DFT results

We ran GGA-PBEsol on K2NbO3F (I4mm) and found that its formation enthalpy is -2.64 eV/atom.
When LiHfPtIn (F-43m) is calculated with LDA, the m_e* is 1.46 mₑ.
When Sr2Ag2SiGe (P4mm) is calculated with PET-MAD-S 1.6 (machine-learned potential) (remark: without LO-TO splitting), the highest Γ-point phonon frequency is 222 cm⁻¹.
We ran HSE on tetragonal CaAg2Se2 (I4/mmm, tetragonal) and found that its average volume per atom is 22.5 Å³ per atom.
We ran HSE on trigonal CsYTe2 (P-3m1, trigonal) and found that its calculated E_gap is 2.09 eV.
When orthorhombic KNa2P (Pmmn, orthorhombic) is calculated with GGA-PBEsol, the Hill shear modulus is 10.74 GPa, the Young's modulus (Voigt–Reuss–Hill average) is 26.71 GPa, the polycrystalline Poisson's ratio ν (Hill average) is 0.243, the polycrystalline longitudinal sound velocity is 4.256 km s⁻¹, the transverse sound velocity v_t of the polycrystalline aggregate is 2.478 km s⁻¹ and the elastic-constant Debye temperature T_D is 271.0 K.
When orthorhombic Sr2IrRuFe2Pb4 (C222, orthorhombic) is calculated with LDA+SOC, the calculated E_gap is 0.00 eV.
We ran SevenNet-l3i5 (machine-learned potential) on tetragonal Pd6CuNiZn4 (I4/mmm, tetragonal) and found that its formation enthalpy is -0.41 eV/atom.
When A-type Y2O3 (P-3m1) is calculated with r²SCAN (remark: without LO-TO splitting), the highest Γ-point phonon frequency is 504 cm⁻¹. As measured, Y2O3 (Ia-3) has a highest zone-centre phonon of 592 cm⁻¹ (powder, Raman).
When rhombohedral PtNiGe2Si2 (R-3m, rhombohedral) is calculated with GGA-PBEsol, the density of electronic states g(E) within roughly 0.2 eV on either side of the Fermi level is 0.340 states/eV per atom.
We ran GGA-PBEsol on monoclinic Ba2SrPbPt2O6 (Cm, monoclinic) (biaxially strained by -1.6% in the (010) plane) (remark: without LO-TO splitting) and found that its highest Γ-point phonon frequency is 587 cm⁻¹.
We ran r²SCAN on monoclinic NaLi2Nb3O6 (Cm, monoclinic) and found that its mass density is 5.604 g/cm^3, its avg. NN distance r_NN is 2.126 angstrom, its unit cell dimension a is 5.057 angstrom, its b-axis lattice constant is 8.758 angstrom, its lattice constant c is 5.759 angstrom and its β (conventional cell) is 107.0 degrees.
We ran r²SCAN on trigonal Ti5W4 (P-3m1, trigonal) (lattice parameters set to V5W4 values) and found that its phonon contribution to the basal-plane electrical resistivity at 300 K is 73.76 μΩ cm, its phonon resistivity ρ_ph parallel to c at T = 300 K is 48.93 μΩ cm, its electron-phonon interaction constant lambda is 1.436 and its electron mean free path λ (300 K) is 1.538 nm.
When AuCu4 (I4/mmm) is calculated with GGA-PBEsol, the formation enthalpy is 0.01 eV/atom.
When tetragonal NbPd4 (I4/m, tetragonal) is calculated with HSE, the minimum optical phonon frequency ω_min at the Γ point (imaginary modes negative) is 129.5 cm⁻¹.
We ran r²SCAN0 on brookite TiO2 (Pbca) and found that its calculated E_gap is 4.97 eV. As measured, it has a band gap of 3.2 eV (brookite, direct).